{"compound": "Ca4LaRu", "space_group": "C2/c", "method": "r2SCAN", "heat of formation [eV/atom]": -0.10}
{"compound": "MnCl2·H2O", "space_group": "Pnma", "method": "r²SCAN+rVV10", "remark": "the magnetic order is undecided", "magnetic moment [μ_B/atom]": 0.00}
{"compound": "Ra2MnCl6", "space_group": "P-3", "method": "r²SCAN+U", "cell volume per atom [Å³ per atom]": 27.3}
{"compound": "hafnium trihydride", "space_group": "Pm-3n, no. 223", "method": "r2SCAN", "density ρ [g/cm³]": 11.01, "decomposition energy (negative if stable) [meV/atom]": 90, "cohesive energy (E_coh) [eV/atom]": 3.65, "electronic DOS g(EF) [per eV per atom]": 0.18}
{"compound": "PbC4F2", "space_group": "P-1", "method": "HSE06", "calculated band gap [eV]": 0.00}
{"compound": "FeS6Ta2", "space_group": "P-3, no. 147", "method": "r2SCAN", "heat of formation [eV/atom]": -0.77}
{"compound": "U2BeSi4B3", "space_group": "Pmm2", "method": "r2SCAN", "density ρ [g/cm³]": 8.00, "decomposition energy (negative if stable) [meV/atom]": 132, "cohesive energy (E_coh) [eV/atom]": 5.44, "electronic DOS g(EF) [per eV per atom]": 0.45}
{"compound": "PbNiO3", "space_group": "Pnma", "method": "PBE+U", "cell volume per atom [Å³ per atom]": 12.0}
{"compound": "TlBiO2", "space_group": "C2/c", "method": "r²SCAN+rVV10", "cell volume per atom [Å³ per atom]": 20.4}
{"compound": "copper molybdate", "space_group": "I4_1/a, no. 88", "experiment": "CuMoO4 (P-1): volume = 12.68 Å³/atom (diffraction)", "method": "r2SCAN", "cell volume per atom [Å³ per atom]": 11.4}
{"compound": "CrMn2O6Ti", "space_group": "P1, no. 1", "method": "r²SCAN+U", "maximum atomic magnetic moment μ_max [μ_B]": 4.05, "magnetization [T]": 0.22, "magnetic energy difference ΔE = E_other − EFM (lowest-energy other order) [meV per magnetic atom]": -32.4}
{"compound": "Cl4KTc", "space_group": "Cm, no. 8", "method": "r2SCAN", "remark": "the magnetic order is undecided", "maximum atomic magnetic moment μ_max [μ_B]": 1.62, "magnetization [T]": 0.00}
{"compound": "BaFeO6RaTe", "space_group": "Cccm, no. 66", "method": "r²SCAN+U", "magnetic moment [μ_B/atom]": 0.00}
{"compound": "LaN5Y4", "space_group": "R-3m, no. 166", "method": "G0W0 with the Wannier-Mott model (from r²SCAN)", "remark": "estimated for the indirect exciton, with the direct one at 1.14 eV, and with the binding by the Wannier-Mott model", "calculated optical gap E_opt from G_0W_0 plus the Bethe-Salpeter equation [eV]": 0.80}
{"compound": "CsF2Tl", "space_group": "P2_1/m, no. 11", "method": "r²SCAN+rVV10", "shear modulus [GPa]": 11, "Young's modulus E [GPa]": 29}
{"compound": "Be2F13Ga2Li3", "space_group": "P3, no. 143", "method": "r2SCAN", "heat of formation [eV/atom]": -3.12}
{"compound": "Li2AuAs", "space_group": "F-43m", "method": "r2SCAN", "density ρ [g/cm³]": 7.75, "cohesive energy (E_coh) [eV/atom]": 2.94, "electronic DOS g(EF) [per eV per atom]": 0.073}
{"compound": "GeLaPt", "space_group": "P-6m2, no. 187", "system": "compare: structure", "method": "BEEF-vdW against the same structure", "BEEF-vdW excess energy over the more stable structure reported for the trial [meV/atom]": 7}
{"compound": "CaY3ON3", "space_group": "P4/mmm", "method": "HSE06", "calculated lowest direct bandgap [eV]": 1.35}
{"compound": "EuF6GaNa", "space_group": "P3, no. 143", "method": "r²SCAN+rVV10", "density ρ [g/cm³]": 5.48, "cohesive energy (E_coh) [eV/atom]": 4.70}
{"compound": "Al2Ca3Ge4Ru6", "space_group": "I4/mmm, no. 139", "method": "r2SCAN", "density ρ [g/cm³]": 6.48, "cohesive energy (E_coh) [eV/atom]": 4.91, "electronic DOS g(EF) [per eV per atom]": 0.49}
{"compound": "Sc2B3C5", "space_group": "Pmc21", "method": "PBE", "cell volume per atom [Å³ per atom]": 9.1}
{"compound": "BiCs2F6Rb", "space_group": "Fm-3m, no. 225", "method": "Slack's formula on r²SCAN's elastic constants", "lattice thermal conductivity at 300 K from the Slack model [W/mK]": 0.1}
{"compound": "Ca5Sn3", "space_group": "P6_3/mcm, no. 193", "method": "r2SCAN", "magnetic moment [μ_B/atom]": 0.00}